{"compound": "monoclinic LaCe2Sn3Bi6", "space_group": "C2/m, #12", "method": "PBEsol", "longitudinal wave speed cL in a polycrystal [km/s]": 2.996, "polycrystalline shear wave velocity [km/s]": 1.443, "Debye temperature from elastic wave velocities [K]": 159.0}
{"compound": "rhombohedral YAuO2(11-20)", "space_group": "R-3m, #166", "system": "d_slab = 12.4 Å", "method": "HSE06", "ionization energy [eV]": 5.06}
{"compound": "hexagonal La2AuZnSi2", "space_group": "P-6m2, #187", "method": "HSEsol", "calculated band gap Eg [eV]": 0.00}
{"compound": "tetragonal YZn2Ga2(100)", "space_group": "I4/mmm, #139", "system": "d_slab = 8.1 Å", "method": "PBEsol", "work function Φ [eV]": 4.19}
{"compound": "orthorhombic Co6Ga5Al(010)", "space_group": "Cmmm, #65", "system": "d_slab = 18.1 Å", "method": "PBEsol", "DOS near EF (about ±0.2 eV) [states/eV per atom]": 0.553}
{"compound": "Mg2IrInO6", "space_group": "R3", "system": "neutral Ir interstitial, 40-atom cell, from the pure elements", "method": "r2SCAN", "remark": "not the ground state", "defect formation enthalpy ΔHf [eV]": 1.59}
{"compound": "HfI4", "space_group": "P-1", "system": "neutral H interstitial, 30-atom cell, Hf-rich", "method": "LDA", "remark": "doubtful: it includes the strain energy of another functional's geometry", "defect formation enthalpy ΔHf [eV]": 1.34}
{"compound": "alpha-Cu3V2O8", "space_group": "P-1, #2", "system": "point defect Mo(V), 1/4 substitution", "method": "PBEsol", "DOS near EF (about ±0.4 eV) [states/eV per atom]": 0.312, "largest atomic spin magnetic moment [Bohr magnetons]": 0.509}
{"compound": "rhombohedral Na2CdMnCl6", "space_group": "R3, #146", "system": "point defect Mn(i) (q = 0), simulation box of 30 atoms", "method": "MS0", "calculated maximum bandgap in the neighbourhood of the Fermi energy [eV]": 1.124, "calculated highest occupied to lowest unoccupied eigenvalue gap [eV]": 1.124}
{"compound": "tetragonal Cu3Sc3SiSe8", "space_group": "P-4, #81", "method": "PBEsol", "conduction-band effective mass [m_0]": 0.50}
{"compound": "monoclinic Ag5F6", "space_group": "C2/m, #12", "system": "point defect Vac(Ag) (q = 0) (site 2 of 3), silver-rich, 33 atoms/cell", "method": "PBEsol", "defect formation enthalpy ΔHf [eV]": 0.18}
{"compound": "InSbSe2", "space_group": "R-3m", "system": "Br substituting for Se, 1 in 14", "method": "HSE06", "calculated highest occupied to lowest unoccupied eigenvalue gap [eV]": 0.000}
{"compound": "tetragonal TaNbMoMn(110)", "space_group": "P4mm, #99", "system": "d_slab = 8.8 Å", "method": "HISS", "remark": "doubtful: the cells may be in different spin or electronic states, so their differences needn't come from the stated change", "DOS near EF (about ±0.2 eV) [states/eV per atom]": 0.566}
{"compound": "trigonal W3MoSi2C6", "space_group": "P3m1, #156", "system": "point defect Vac(Si) (q = 0) (site 1 of 2), simulation box of 48 atoms", "method": "r²SCAN+SOC", "DOS near EF (about ±0.4 eV) [states/eV per atom]": 0.410}
{"compound": "Mo", "measured": "shear modulus 122.9 GPa, Young's modulus 330 GPa (annealed), C11 450 GPa (bcc), C12 163 GPa (body-centered cubic, quoted earlier experiment), C44 110 GPa (bcc)", "method": "HSE06", "DOS near EF (about ±0.4 eV) [states/eV per atom]": 0.460, "G_Hill [GPa]": 140.2, "polycrystalline Young's modulus (Hill) [GPa]": 362.2, "c11 [GPa]": 537.6, "c12 [GPa]": 165.3, "c44 [GPa]": 115.8}
{"compound": "tetragonal Ir3Co4Pt(110)", "space_group": "P4mm, #99", "system": "d_slab = 9.3 Å", "method": "r2SCAN", "DOS near EF (about ±0.2 eV) [states/eV per atom]": 1.091, "spin polarization P close to the Fermi level [%]": -27.77, "largest atomic spin magnetic moment [Bohr magnetons]": 2.189}
{"compound": "tetragonal Pt2CuZn", "space_group": "P4/mmm, #123", "system": "point defect Pd(Cu), 1/8 substitution", "method": "HSE06", "substitution energy [eV]": 0.50}
{"compound": "tetragonal RuPt2CuAl2", "space_group": "P-4m2, #115", "system": "point defect Vac(Cu) (q = 0), simulation box of 24 atoms", "method": "EV93", "DOS near EF (about ±0.4 eV) [states/eV per atom]": 0.727}
{"compound": "tetragonal Ti2GeO6", "space_group": "P42/mnm, #136", "method": "SevenNet-0+D3(BJ) (machine-learned potential)", "K0 [GPa]": 206}
{"compound": "MgMnSi", "space_group": "P4/nmm", "system": "(100) surface, 5.7 Å film", "method": "HSE06", "calculated band gap Eg [eV]": 0.00}
{"compound": "monoclinic IrIn(100)", "space_group": "C2/m, #12", "system": "d_slab = 12.0 Å", "method": "r2SCAN", "calculated band gap Eg [eV]": 0.00}
{"compound": "Sn2Ge2S3Se5", "space_group": "P3m1", "method": "rVV10", "calculated highest occupied to lowest unoccupied eigenvalue gap [eV]": 0.000}
{"compound": "tetragonal MgZrGa2", "space_group": "P4/mmm, #123", "system": "point defect Mg(Ga) (q = 0), simulation box of 32 atoms", "method": "r2SCAN", "mean outward displacement of first-shell atoms from the defect site [Å]": 0.016, "maximum displacement of a host atom from its unrelaxed position [Å]": 0.073}
{"compound": "tetragonal Ru2CoNi2Al5(110)", "space_group": "P4mm, #99", "system": "d_slab = 8.3 Å", "method": "r²SCAN+rVV10", "calculated band gap Eg [eV]": 0.00}
{"compound": "Cu2InSn", "space_group": "Pmmn", "system": "(001) surface, 14.2 Å film", "method": "r2SCAN", "⟨dNN⟩ [Å]": 2.568, "vertical distance between the film's topmost and bottommost nuclei [Å]": 12.55, "minimum atomic pair distance r_min [Å]": 2.463}
{"compound": "tetragonal Li4UO5(110)", "space_group": "I4/m, #87", "system": "d_slab = 4.7 Å", "method": "HSE06", "ionization energy [eV]": 6.21}
{"compound": "monoclinic Pt2Cu3", "space_group": "C2/m, #12", "system": "point defect Vac(Pt) (q = 0), simulation box of 30 atoms", "method": "r2SCAN", "DOS near EF (about ±0.4 eV) [states/eV per atom]": 0.549}
{"compound": "tetragonal TaCoAl5", "space_group": "P4/mmm, #123", "method": "r2SCAN", "a-axis length [Å]": 4.041, "lattice parameter c [Å]": 6.491}
{"compound": "rhombohedral Al6C3N2", "space_group": "R-3m, #166", "system": "point defect F(C) (6-fold site), 1/12 substitution", "method": "r2SCAN", "substitution energy [eV]": -0.21}
{"compound": "monoclinic Hf4Zr3N8", "space_group": "C2/m, #12", "system": "point defect B(i) (q = 0), 30-atom supercell, referenced to the pure elements", "method": "r²SCAN+SOC", "remark": "doubtful: it includes the strain energy of another functional's geometry", "defect formation enthalpy ΔHf [eV]": 2.64}
{"compound": "rhombohedral Li2TeI6", "space_group": "R-3, #148", "system": "ultrathin sheet, 1L", "method": "HSE06+D3", "remark": "doubtful", "conduction-band effective mass [m_0]": 0.66}
{"compound": "L12 TiRh3", "method": "HSEsol", "DOS near EF (about ±0.2 eV) [states/eV per atom]": 0.605, "⟨vF⟩ [10⁵ m/s]": 5.475}